Q: What does DFT-PBE give for a gamma′-Cu3Al(001) slab (slab thickness = 9.0 Å)?
A: The E_surf is 1.29 J/m^2.

Q: What does PBE+D3(BJ) give for a neutral Br monovacancy (V_Br) in α-TiNBr (pure-element reservoirs, 24-atom supercell)?
A: The ΔE_f is 2.46 eV.

Task: estimate the MACE-MPA-0 (machine-learned potential) result for orthorhombic CoPtGe2 [#31].
Answer: E_f -0.34 eV atom⁻¹

Q: What does DFT-PBEsol give for a Sb substitutional on Sn (Sb_Sn) (site 1 of 2) in orthorhombic Sn3GeO8 [#71] (on 1 of 6 sublattice sites)?
A: The calculated widest gap in the density of states around E_F is 0.341 eV and the calculated E_LUMO − E_HOMO is 0.000 eV.

Q: What does PET-MAD-S 1.6 (machine-learned potential) give for the (001) surface of rock-salt CaSe [Fm-3m] (8.8 Å film)?
A: The E_surf is 0.44 J/m^2.

Q: What does SevenNet-0 (machine-learned potential) give for orthorhombic Ni2InSb [#31] (remark: without LO-TO splitting)?
A: The highest Γ-point phonon frequency is 207 cm-1.

Q: What does DFT-PBEsol give for KLiTaNbO6 [F-43m]?
A: The mean atomic volume is 12.4 Å³ per atom.

Task: estimate the DFT-PBEsol result for a D03 Fe3Ga(110) slab [#225] (slab thickness = 4.0 Å).
Answer: E_surf 2.18 J/m^2

Q: What does DFT (r2SCAN) give for orthorhombic Ga4AlSb5 [#44]?
A: The lattice parameter a is 4.352 Å, the length of lattice vector b is 21.73 Å and the c lattice constant is 6.139 Å.

Q: What does SevenNet-l3i5 (machine-learned potential) give for a neutral S-on-Se antisite (site 1 of 3) in TaMoSSe3 [P3m1] (24-atom cell, from the pure elements) (remark: doubtful: it includes the strain energy of another functional's geometry)?
A: The ΔE_f is -0.57 eV.

Q: What does DFT (r2SCAN) give for a Cd substitutional on Cu (Cd_Cu) (site 1 of 2) in tetragonal Cu3PTe4 [#121] (on 1 of 12 sublattice sites)?
A: The lattice parameter a is 6.000 Å, the c lattice constant is 11.68 Å, the mean distance between the dopant and its 4 nearest neighbours is 2.826 Å and the relative change in mean atomic volume is 2.744 %.

Task: estimate the DFT-PBE result for a rhombohedral FePd(11-20) slab [#166] (slab thickness = 9.5 Å).
Answer: E_surf 1.63 J/m^2

Task: estimate the DFT-PBE result for Bi substituting for Ge (site 1 of 3) in Ge3Si5 [P1] (1 in 12).
Answer: substitution energy 1.49 eV

Task: estimate the RPBE result for a (001)-oriented slab of HfO2 (~8 Å thick, outermost Hf replaced by W).
Answer: E_vac − E_CBM 3.32 eV

Q: What does DFT (LDA) give for a neutral S-on-Hf antisite (S_Hf) (next to 3 Se and 3 Te) in trigonal Hf2SSe2Te [#156] (calculated in a cell of 24 atoms)?
A: The density of states N(E) averaged over approximately E_F ± 0.4 eV is 0.165 states/eV per atom.

As measured, bulk Mg3P2 (Ia-3) has a band gap of 1.6 eV (approximate value).
Q: What does HSE06@PBE give for a cubic Mg3P2(111) slab [#224] (slab thickness = 3.5 Å)?
A: The calculated E_g (direct) is 2.057 eV.

In experiments on bulk SrSi2 (SrSi2 type, P4332), the band gap is 0.04 eV (thermal gap from carrier density at 180-300 K, Hall carrier density).
Task: estimate the hybrid DFT (HSE06) result for an α-SrSi2(001) slab (slab thickness = 8.2 Å).
Answer: calculated bandgap energy 0.00 eV

Task: estimate the HSE06@PBE result for the (100) surface of HfGeO4 [Cmmm] (16.5 Å film).
Answer: calculated bandgap energy 2.56 eV

Q: What does DFT (LDA) give for Cd substituting for Ga (next to 1 Ga and 3 Se) in Ga2SeS [P-6m2] (1 in 16)?
A: The calculated widest gap in the density of states around E_F is 0.289 eV and the calculated E_LUMO − E_HOMO is 0.000 eV.

Task: estimate the PET-MAD-S 1.6 (machine-learned potential) result for trigonal MoSi3C4 [#156].
Answer: mean atomic volume 10.9 Å³ per atom

Q: What does DFT (r2SCAN) give for a tetragonal LaOCl(101) slab (slab thickness = 14.2 Å)?
A: The ionisation energy is 6.41 eV.

Task: estimate the DFT (r2SCAN) result for a neutral As monovacancy (V_As) in rhombohedral Sb3AsSe3 [#160] (pure-element reservoirs, 28-atom supercell) (remark: doubtful: it includes the strain energy of another functional's geometry).
Answer: ΔE_f 1.83 eV

Task: estimate the DFT (r2SCAN) result for RuCoAl4 [R-3m].
Answer: density of states N(E) averaged over approximately E_F ± 0.4 eV 0.487 states/eV per atom

Q: What does vdW-DF-cx give for a neutral Mo monovacancy (V_Mo) in trigonal KAlMo2O8 [#164] (pure-element reservoirs, 36-atom supercell) (remark: doubtful: it includes the strain energy of another functional's geometry)?
A: The ΔE_f is 12.05 eV.

Q: What does DFT-PBE give for a (110)-oriented slab of NaBi (around 7 Å thick, {100} surface in the parent cubic setting, substitutional Pb on the outermost Na sites)?
A: The mean nearest-neighbour distance is 3.445 Å, the separation of the outermost nuclei along the surface normal is 5.096 Å and the first-neighbor distance from a substitutional site to the film's host atoms is 3.451 Å.

Q: What does revPBE+D3(BJ) give for a neutral Ga monovacancy (V_Ga) in orthorhombic In2GaP3 [#44] (calculated in a cell of 30 atoms)?
A: The calculated widest gap in the density of states around E_F is 1.020 eV and the calculated E_LUMO − E_HOMO is 0.000 eV.

Measurements on KCl (Fm-3m) find an ionisation energy of 8.6 eV (slow-electron absorption).
Q: What does PBE+D3(BJ) give for a KCl(001) slab (slab thickness = 15.6 Å)?
A: The ionisation energy is 6.23 eV.

Q: What does PW91 give for a rhombohedral Pb5S3SeTe(11-20) slab [#160] (slab thickness = 6.4 Å)?
A: The ionisation energy is 4.42 eV.

Q: What does PET-OMAD-S (machine-learned potential) give for cubic ReTe2 [#205]?
A: The E_f is 0.23 eV atom⁻¹.

Task: estimate the DFT-PBEsol result for substitutional B (B_C) in a sheet of C (on 1 of 32 sublattice sites) (remark: doubtful: the moment doesn't fit the electron count, so bands are partly filled on this k-mesh).
Answer: total spin magnetic moment of the cell 0.556 μ_B and maximum local spin moment 0.038 μ_B

Task: estimate the rVV10 result for a freestanding sheet of rhombohedral GaAsP2Se6 [#146] (1 ML).
Answer: E_f -0.01 eV atom⁻¹

Q: What does DFT-PBE give for a trigonal SrGa2H2(11-20) slab [#164] (slab thickness = 4.4 Å)?
A: The film thickness t from the outermost nuclear positions is 2.686 Å and the smallest interatomic separation is 1.734 Å.